| Formula | Space group | System | Method | Result | experiment |
|---|---|---|---|---|---|
| LaAgO₂ | #166 | - | r2SCAN | mass per unit volume 5.96 g cm⁻³; decomposition energy (negative if stable) 22 meV atom⁻¹; crystal binding energy relative to isolated atoms 5.48 eV atom⁻¹ | - |
| Ru₅Ir₃B₄ | #187 | - | r2SCAN | magnetic moment 0.0 Bohr magnetons per atom | - |
| MoP₂ (molybdenum diphosphide) | #12 | - | r2SCAN | mass per unit volume 5.97 g cm⁻³; decomposition energy (negative if stable) 36 meV atom⁻¹; D(EF) 0.22 per eV per atom | - |
| HCC–Si(NH)–O–Si–Cl surface dimer under −1% strain | - | - | VASP (PBE, half hole) | ΔEB(Si 2p) of the right atom 1.70 eV | - |
| LiScC | P4/nmm | - | r2SCAN | mass per unit volume 3.10 g cm⁻³; decomposition energy (negative if stable) 166 meV atom⁻¹; crystal binding energy relative to isolated atoms 4.64 eV atom⁻¹; D(EF) 0.09 per eV per atom | - |
| Be3(BO3)2 | I-43m | - | r2SCAN | calculated Eg (direct) 6.23 eV | - |
| ordered Rb₀.₅K₀.₅BiO₃ | #146 | gap: HSE06, wavelength: 589, thickness: 500 | r2SCAN with independent particles and HSE06's gap, at 589 nm | real part of the refractive index at 589 nm (provided the direct gap exceeds the photon energy) 2.06; birefringence Δn at 589 nm for a photon energy below the direct gap 0.098 | - |
| BaBr₂ (barium bromide) | #61 | - | r2SCAN | V/N 39 A^3/atom | BaBr2 (Pnma): volume = 33.90 Å³/atom (diffraction) |